Calculated properties

Task: estimate the r2SCAN+rVV10 result for Ni8PtGa18S36 in C2/m.
Answer: bulk modulus 45 GPa

Task: estimate the r2SCAN+rVV10 result for SrPdO3 in Pnma.
Answer: bulk modulus 162 GPa

Q: What does r2SCAN meta-GGA give for SrGa2O4 in Pnma?
A: The bulk modulus is 174 GPa.

Q: What does r2SCAN meta-GGA give for orthorhombic B1 Co1 Ni2 in Pnma?
A: The bulk modulus is 239 GPa.

Task: estimate the r2SCAN meta-GGA result for Rh3Ta4O12 in Immm.
Answer: bulk modulus 251 GPa

In the lab, V2O5 (Pmmn) shows a bulk modulus of 50 GPa.
Q: What does r2SCAN+D4 give for beta-divanadium pentoxide?
A: The bulk modulus is 59 GPa.

Task: estimate the r2SCAN meta-GGA result for orthorhombic Hf1 O5 Sr2 Zn1 in Ima2.
Answer: bulk modulus 120 GPa

Task: estimate the r2SCAN+rVV10 result for rhombohedral Bi3 K4 S8 Y1 in R-3m.
Answer: bulk modulus 50 GPa

Task: estimate the r2SCAN meta-GGA result for monoclinic C5 Ti1 Zr4 in C2/m.
Answer: bulk modulus 232 GPa

Q: What does r2SCAN meta-GGA give for monoclinic Al23 Gd1 Ge1 O48 Si5 in Pm?
A: The bulk modulus is 200 GPa.

Task: estimate the r2SCAN meta-GGA result for tetragonal Mg2 Na3 Nb9 Ru2 in P4/mmm.
Answer: bulk modulus 53 GPa

Task: estimate the r2SCAN+rVV10 result for hexagonal As2 Cs1 Sc4 Te3 in P-6m2.
Answer: bulk modulus 58 GPa

Q: What does r2SCAN meta-GGA give for perovskite CdVO$_3$?
A: The bulk modulus is 211 GPa.

In experiments on GeSe (Pnma), the bulk modulus is 37.9 GPa.
Q: What does r2SCAN+D4 give for orthorhombic germanium(II) selenide in Pca2$_1$?
A: The bulk modulus is 25 GPa.

Task: estimate the r2SCAN meta-GGA result for tetragonal B1 La1 Li1 Pd6 in P4$_2$/mmc.
Answer: bulk modulus 132 GPa

Task: estimate the r2SCAN meta-GGA result for rhombohedral Au4 C6 Ta3 Ti6 in R3m.
Answer: bulk modulus 200 GPa

Q: What does r2SCAN meta-GGA give for PbCdRu2O7 in Imma?
A: The bulk modulus is 160 GPa.

Q: What does r2SCAN+rVV10 give for Rb3YF6 in Ia-3?
A: The bulk modulus is 32 GPa.

Task: estimate the r2SCAN+rVV10 result for orthorhombic As6 O4 Se5 in Pmn2$_1$.
Answer: bulk modulus 17 GPa

Task: estimate the DFT-LDA result for hexagonal C1 Cr2 Ga1 Ge1 in P-6m2.
Answer: bulk modulus 183 GPa

Task: estimate the r2SCAN meta-GGA result for orthorhombic barium monosilicide in Cmcm.
Answer: bulk modulus 35 GPa

Q: What does r2SCAN meta-GGA give for hexagonal Mo6 N36 Rb1 Si18 Ta3 in P-6?
A: The bulk modulus is 76 GPa.

Task: estimate the r2SCAN+rVV10 result for rhombohedral As6 K14 O1 Zn3 in R-3.
Answer: bulk modulus 17 GPa

Task: estimate the r2SCAN meta-GGA result for orthorhombic Ge2 Si1 Sn1 in Pna2$_1$.
Answer: bulk modulus 68 GPa